Computed values

Task: estimate the PBEsol result for Fe2CsAs2 [I4/mmm].
Answer: magnetic moment 0.29 μB per atom

Task: estimate the PBEsol result for the (010) surface of CoNiSi2 [Pmc21] (17.3 Å film).
Answer: average nearest-neighbor distance 2.242 Å, film thickness (nucleus to nucleus) 16.29 Å and minimum distance between any two atoms 2.191 Å

Task: estimate the revPBE result for the (10-10) surface of PdAu [R-3m] (5.7 Å film) (remark: doubtful: it includes the strain energy of another functional's geometry).
Answer: surface energy per unit area 1.16 J/m²

Task: estimate the PBEsol result for the (11-20) facet of TiSiC2 [P3m1] (film thickness 4.9 Å).
Answer: computed direct band gap 0.546 eV

Task: estimate the LDA result for a 2D form of In2PBr [Pmn2_1] (1L).
Answer: E_form -0.36 eV atom⁻¹

Q: What does PBE give for Hg2K3RbO4 [Amm2]?
A: The computed E_gap is 2.20 eV.

Task: estimate the PBE+D3 result for the (11-20) facet of ordered CdS0.2Te0.8 [R3m] (film thickness 4.6 Å).
Answer: ionisation energy 5.54 eV

Task: estimate the WC result for the neutral arsenic vacancy (site 2 of 6) in AlGaInAs3 [Pm] (24-atom supercell, elemental reference states) (remark: doubtful: it includes the strain energy of another functional's geometry).
Answer: ΔE_f 2.91 eV

Task: estimate the LDA result for niobium substituting for hafnium in Li2HfO3 (lithium metahafnate) [C2/m] (25% Nb doping) (remark: doubtful: the moment doesn't fit the electron count, so bands are partly filled on this k-mesh).
Answer: computed maximum bandgap in the neighbourhood of the Fermi energy 3.273 eV and computed HOMO-LUMO gap 0.000 eV

Q: What does LDA give for tin substituting for indium (site 1 of 2) in AlIn2N3 [P-3m1] (25% Sn doping)?
A: The computed HOMO-LUMO gap is 0.000 eV.

Task: estimate the PBEsol result for a (100)-oriented slab of TaAl3 (tantalum trialuminide) (roughly 8 angstroms thick).
Answer: WF 4.18 eV

Task: estimate the optB88-vdW result for the (010) surface of PtNiCu2 [C2/m] (5.3 Å film) (remark: doubtful).
Answer: WF 4.91 eV

Task: estimate the LDA result for a 2D form of α-germanium(II) selenide [Pnma] (2-layer-thick film).
Answer: ionisation energy 4.77 eV
In experiments on GeSe (orthorhombic layered, Pnma), the ionisation energy is 5.48 eV (XPS).

Task: estimate the PBEsol result for Cu3Se2 [P-42_1m].
Answer: lattice parameter a 6.235 Å, c-axis lattice parameter 4.336 Å, calculated density 6.868 g cm⁻³, average nearest-neighbor distance 2.420 Å and minimum distance between any two atoms 2.399 Å
Experiment gives Cu3Se2 (P-421m) a = 6.402, c = 4.279 Å and a density of 6.604 g/cm³ (umangite, X-ray density).

Task: estimate the MACE-MPA-0 (machine-learned potential) result for ZrHfPb2O6 [P4/mmm].
Answer: volume per atom 14.6 Å³/atom

Task: estimate the PBE result for GeSi2N4 [P21/m].
Answer: computed E_gap 3.74 eV